DFT results

Crystal & Space group & System & expt. & Functional & Remark & Result \\
\hline
SrNi$_{2}$As$_{2}$ & I4/mmm & +3% (100) biaxial strain, out-of-plane dimension fixed & - & HSE & without LO-TO splitting & ω$_{max}$(Γ) 226 1/cm \\
Ti2PdSi2 & Immm & - & - & r²SCAN+SOC & - & V/N 14.9 Å^3/atom \\
orthorhombic Cd$_{2}$SnO$_{4}$ & - & - & - & PBEsol+D3 & - & theoretical band-gap energy 0.35 eV \\
ordered ZrIn$_{0.5}$Al$_{0.5}$ & P4/mmm & - & - & r²SCAN & - & V/N 20.6 Å^3/atom \\
AlNb$_{2}$MoW$_{2}$ & C2/m & - & - & LDA & - & DOS near E$_{F}$ (about ±0.4 eV) 0.763 states/eV per atom \\
CsAgCdTe$_{2}$ & I-4m2 & - & - & PET-OMat-S+D3(BJ) (machine-learned potential) & - & V/N 32.9 Å^3/atom \\
PbN3Cl & P21/m & - & - & r²SCAN & without LO-TO splitting & ω$_{max}$(Γ) 2099 1/cm \\
Gd2Co2Si5Ge & Amm2 & - & - & optB88-vdW+U & - & net spin moment 1.40 μ_B/atom \\
ordered Ga$_{2}$Si$_{0.5}$Ge$_{0.5}$Se & I-4 & - & - & GGA-PBEsol & doubtful & direction-averaged optical dielectric constant 14.15; zero-frequency electronic refractive index (directional average) 3.762 \\
ScIn$_{3}$S$_{6}$ & R3 & - & - & r²SCAN & without LO-TO splitting & ω$_{max}$(Γ) 337 1/cm \\
Zr$_{3}$V$_{3}$C$_{2}$N$_{4}$ & P3m1 & - & - & MACE-MPA-0 (machine-learned potential) & - & V/N 10.7 Å^3/atom \\
Au$_{2}$AsPO$_{8}$ & C2 & - & - & DD-r²SCANH & - & theoretical band-gap energy 4.65 eV \\
Tl3TeBr & C2/m & - & - & GLLB-SC & - & theoretical minimum direct energy gap 1.643 eV \\
ordered Zn$_{0.75}$Hg$_{0.25}$S$_{0.75}$Te$_{0.25}$ & Pmm2 & lattice parameters set to Cd$_{3}$HgS$_{3}$Te values & - & r²SCAN & without LO-TO splitting & ω$_{max}$(Γ) 243 1/cm \\
Ta$_{2}$MoZn & P4/mmm & - & - & optB88-vdW & - & formation energy from the elements -0.06 eV per atom \\
BaScF$_{5}$ & P4/mmm & - & - & r²SCAN & - & V/N 12.9 Å^3/atom \\
RbK2TeF & P4/mmm & - & - & HSE & - & theoretical band-gap energy 3.06 eV \\
Ba$_{2}$ScSbO$_{6}$ & Fm-3m & lattice parameters set to Ba$_{2}$GaSbO$_{6}$ values & unstrained Ba2ScSbO6 (Fm-3m): band gap 4.2 eV (powder, diffuse reflectance) & HISS+SOC & - & theoretical band-gap energy 7.38 eV \\
open-framework Si (Si24) & Cmcm & +1% (010) biaxial strain, out-of-plane dimension fixed & - & r²SCAN & - & strain-induced change in total energy 2.650 meV/atom; ⟨σ$_{∥}$⟩ (tension positive) 1.912 GPa \\
Zn5CdTe5Se & Cm & - & - & HSE & - & density 5.514 g/cm3; average nearest-neighbor distance 2.618 Å; a 21.55 Å; b-axis lattice constant 4.335 Å; unit-cell parameter c 7.506 Å; β (conventional cell) 96.63 deg \\
InRh$_{2}$Si & P4/mmm & - & - & GGA-PBEsol & - & elastic constant C$_{13}$ 129.9 GPa; elastic constant C$_{33}$ 285.3 GPa; elastic constant C$_{44}$ 40.36 GPa; direction-averaged Drude plasma frequency 5.152 eV; intraband plasma energy for polarisation parallel to the basal plane 4.754 eV; unscreened plasma frequency along c 5.866 eV \\
MgHfPtZn & F-43m & - & - & SevenNet-l3i5 (machine-learned potential) & - & V/N 17.3 Å^3/atom \\
BaInO3 & Pm-3m & - & - & LDA & - & DOS near E$_{F}$ (about ±0.4 eV) 0.825 states/eV per atom \\
fcc Cu & - & -1% uniaxial strain parallel to [110] & unstrained Cu (Fm-3m): volume 11.79 Å³/atom (293 K, diffraction) & r²SCAN & - & V/N 11.4 Å^3/atom \\